r²SCAN run on orthorhombic Ca₃Mg₉Ag₂ (Immm, orthorhombic) finished: imaginary part of the interband dielectric function at 3 eV = 4.1, imaginary part of the interband dielectric function at 5 eV = 2.1
r²SCAN run on rhombohedral KTiS₂ (R3̄m, rhombohedral) finished: maximum spin moment within an atomic sphere = 0.78 μ_B
r²SCAN run on monoclinic sodium hydrogen selenate (NaHSeO₄) (P2₁/c, monoclinic) finished: bandgap pressure coefficient αP = 46.0 meV/GPa, theoretical bandgap volume deformation potential αV = -1.29 eV, theoretical change in the smallest direct energy gap per unit volumetric strain = -1.36 eV, K = 28.2 GPa
r²SCAN run on La2Pt4Zn3Sn (P-4m2) finished: formation enthalpy = -0.89 eV atom⁻¹
r²SCAN run on triclinic Li₂CuMgF₆ (P1, triclinic) finished: formation enthalpy = -2.94 eV atom⁻¹
r2SCAN shifted to the HSE06 gap run on KFeScS3 (P21/m) finished: long-wavelength index of refraction = 2.44, electronic contribution to the dielectric constant = 5.95, refractive index n (λ = 589 nm) = 2.35, static electronic birefringence = 0.645, optical anisotropy Δn (589 nm) = 1.695, direct absorption onset at α = 1 μm⁻¹ = 1.73 eV
r²SCAN run on CaAsP (Cc) finished: formation enthalpy = -0.85 eV atom⁻¹
r²SCAN run on orthorhombic Y₃Rh₄As₄ (Immm, orthorhombic) finished: ρλ product along the least favorable axis = 42.9 ×10⁻¹⁶ Ω m²
r²SCAN run on Ce2Al2Sn (Cmcm) finished: DOS at the Fermi level (SOC included) = 0.72 per eV per atom
r²SCAN run on MnUSe3 (Cmcm) finished: electron effective mass m* = 4.90 m_0
r²SCAN run on orthorhombic SrNi₁₀P₆ (Pnma, orthorhombic) finished: Vzz at the Sr nucleus = 3.19 ×10²¹ V/m², ηQ(Sr) = 0.90, magnitude of the Sr quadrupole coupling constant = 23.5 MHz, maximum strontium nuclear quadrupole resonance (NQR) frequency = 3.65 MHz
r²SCAN run on tetragonal Na₄ThMo₄O₁₆ (I4₁/a, tetragonal) finished: Vzz at the Na nucleus = 0.94 ×10²¹ V/m², ηQ(Na) = 0.71, magnitude of the Na quadrupole coupling constant = 2.37 MHz, maximum sodium nuclear quadrupole resonance (NQR) frequency = 1.28 MHz, Vzz at the Th nucleus = -18.5 ×10²¹ V/m², ηQ(Th) = 0.00
r²SCAN run on tetragonal ScTiAl₂ (P4/mmm, tetragonal) finished: volume-normalized absorption cross section of a small nanosphere in water (400–700 nm) = 17 μm²/μm³, volume-normalized absorption cross section of a small nanosphere in water (700–1350 nm) = 6.1 μm²/μm³
r2SCAN+U run on tetragonal Tl-2234 (Tl₂Ba₂Ca₃Cu₄O₁₂) (I4/mmm, tetragonal) finished: average net Bader charge per Tl atom = 1.41 e, average net Bader charge per Ba atom = 1.56 e, average net Bader charge per Ca atom = 1.58 e, average net Bader charge per Cu atom = 1.04 e, average net Bader charge per O atom = -1.24 e
r²SCAN run on monoclinic Ca₂RhSi₂ (C2/m, monoclinic) finished: volume per atom = 20.6 A^3/atom
r2SCAN+rVV10 run on orthorhombic InPS₄ (C222₁, orthorhombic) finished: volume per atom = 23.7 A^3/atom; vs experimental value: InPS4 (I-4): volume = 23.87 Å³/atom (diffraction)